crystal	space group	functional	atomic volume [Å3/atom]	experiment
cubic CsPbBr3	Pm-3m	r2SCAN meta-GGA	42	volume 40.45 Å³/atom (diffraction)